Computed values

In experiments on In2O3 (cubic bixbyite, Ia-3) at ambient pressure, the highest zone-centre phonon is 628 cm⁻¹ (powder, 300 K, Raman scattering). According to LDA, In₂O₃ [P6₃/mmc] (under 2 GPa pressure) (remark: without LO-TO splitting) has a highest optical phonon frequency at Γ of 632 1/cm.
According to r²SCAN+D3(BJ), ZrCl₄ [I4̄2m] (under 8 GPa pressure) (remark: without LO-TO splitting) has a highest optical phonon frequency at Γ of 441 1/cm.